DFT results

crystal; symmetry; system; experiment; method; remark; result
rhombohedral GdTlSeTe; R3m, no. 160; -; -; GGA-PBE; -; atomic volume 33.0 Å3/atom
tetragonal barium zirconium lead oxide (Ba2ZrPbO6); P4/mmm, no. 123; (110)-plane biaxial strain: +1%; -; HSE06@PBE; -; calculated smallest direct gap 2.972 eV
monoclinic ordered Sn0.5Ge0.5Se; Cm, no. 8; -; -; GGA-PBE; -; average Se-site bond length (6 nearest neighbors) 2.971 Å
ordered W0.75Mo0.25S2; -; sheet, +2% in-plane uniaxial strain perpendicular to the shortest lattice vector, other dimensions fixed; -; Stillinger-Weber (force field); -; "strain energy E_s 4.199 meV per atom; uniaxial membrane stress (negative in compression) 2.346 N/m"
trigonal CrNiAs6P2; P-31c, no. 163; -; -; GGA-PBE; -; atomic volume 16.8 Å3/atom
cassiterite (SnO2); -; (001) biaxial strain, ε_∥ = +2%, ε_⊥ = 0; -; rigid-ion Morse (force field); -; lowest zone-center optical phonon frequency (negative if imaginary) 166.2 cm⁻¹
monoclinic Ga5AlP4As2; Cm, no. 8; -; -; GFN1-xTB (tight binding); -; atomic volume 22.6 Å3/atom
hexagonal ordered Sn0.5Si0.5C; P6_3mc, no. 186; (0001)-plane biaxial strain: -0.8%; -; HSE06@PBE; -; calculated smallest direct gap 3.053 eV
La2MoO6; P-31m; -; La2MoO6 (I-42m): volume = 14.85 Å³/atom (diffraction); PET-OMat-S (machine-learned potential); -; atomic volume 14.9 Å3/atom
monoclinic ordered CoNiGe0.5Si1.5; Pm, no. 6; (001)-plane biaxial strain: +0.8%; -; PET-OMat-S (machine-learned potential); -; atomic volume 12.4 Å3/atom
orthorhombic hafnium niobium titanium carbide (Hf2NbTi2C5); Imm2, no. 44; -; -; PET-OMat-S (machine-learned potential); -; atomic volume 11.4 Å3/atom
monoclinic ordered Zr0.5Ti0.5N; C2/m, no. 12; -; -; GGA-PBE; -; density of states N(E) averaged over approximately E_F ± 0.4 eV 0.422 states/eV per atom
M'-LuTaO4; -; (001)-plane biaxial strain: +1%; unstrained LuTaO4 (P2/c): volume = 11.92 Å³/atom (diffraction); GGA-PBEsol; -; atomic volume 12.0 Å3/atom
cubic cobalt cadmium boride (Co22CdB6); Fm-3m, no. 225; -; -; GGA-PBE; -; atomic volume 10.0 Å3/atom
rock-salt TiN; Fm-3m; -; shear modulus = 192 GPa (cubic), Young's modulus = 440 GPa, C11 = 625 GPa (cubic), C12 = 165 GPa (cubic); GGA-PBEsol; -; "density of states N(E) averaged over approximately E_F ± 0.2 eV 0.403 states/eV per atom; Fermi-surface average of v_F 7.327 10⁵ m/s; VRH shear modulus G 199.4 GPa; Hill Young's modulus E_H 489.9 GPa; single-crystal elastic constant C11 640.1 GPa; single-crystal elastic constant C12 131.1 GPa"
cubic HGaO2; P2_13, no. 198; -; HGaO2 (Pnma): band gap = 5.27 eV (film); HSE06@PBE; -; calculated smallest direct gap 3.975 eV
wurtzite GaP; P63mc; -; -; GFN1-xTB (tight binding); -; single-crystal elastic constant C44 31.52 GPa
tetragonal ordered Cs0.5Rb0.5PbCl3; P4/mmm, no. 123; -; -; PBE+D3(BJ); doubtful: it includes the strain energy of another functional's geometry; ΔE_f -1.72 eV atom⁻¹
monoclinic scandium niobium oxide (ScNbO4); P2_1, no. 4; -; ScNbO4 (monoclinic wolframite-type, P2/c): band gap = 4.8 eV (powder, UV-vis diffuse reflectance); PBEsol+U; -; calculated E_gap 2.62 eV
bcc Cu; -; -; Cu (Fm-3m): band gap = 0 eV (a metal, no gap); PBE+D3(BJ); -; calculated E_gap 0.00 eV
tetragonal cesium gallium fluoride (CsGaF4); I-4m2, no. 119; -; -; RPBE; -; ΔE_f -2.60 eV atom⁻¹
orthorhombic ordered Zr0.25Ti0.75O2; C222, no. 21; [010] axis strained uniaxially by +0.5%; -; GGA-PBE; -; calculated E_gap 2.25 eV
orthorhombic ordered Ta0.25Nb0.75As0.5P0.5; Pmm2, no. 25; (001)-plane biaxial strain: -1.2%; -; GGA-PBEsol; doubtful; density of states N(E) averaged over approximately E_F ± 0.2 eV 0.119 states/eV per atom
cubic ordered Sr0.5Ca0.5SnO3; Fm-3m, no. 225; pressurized to 7.5 GPa; -; r²SCAN; -; atomic volume 12.7 Å3/atom
triclinic lithium manganese oxide (LiMnO2); P-1, no. 2; (001)-plane biaxial strain: -3%; unstrained LiMnO2 (Pmmn): volume = 9.23 Å³/atom (diffraction); GGA-PBE; -; atomic volume 9.0 Å3/atom
orthorhombic yttrium scandium aluminum nitride (YScAlN3); Amm2, no. 38; -; -; GGA-PBEsol; -; calculated E_gap 0.32 eV
3C-GeC; -; -; -; r²SCAN; -; atomic volume 11.9 Å3/atom
In2PAs; P-4m2; +1% uniaxial strain along [100]; -; GGA-PBE; -; "strain energy E_s 0.495 meV per atom; uniaxial stress (tension positive) 0.705 GPa"
GeSb2Se2Te2; -; sheet, biaxial in-plane strain ε = +1.2%; -; r²SCAN; -; calculated smallest direct gap 0.648 eV
rhombohedral barium lead chloride (BaPbCl6); R-3m, no. 166; -; -; WC; -; lowest zone-center optical phonon frequency (negative if imaginary) -59.13 cm⁻¹
fluorite-type LuH2; -; -; volume = 10.62 Å³/atom (diffraction); LDA; -; atomic volume 9.9 Å3/atom
SnSi7Ge8; P-4m2; +4.5% shear strain between [001] and [100]; -; B3LYP; -; calculated smallest direct gap 1.358 eV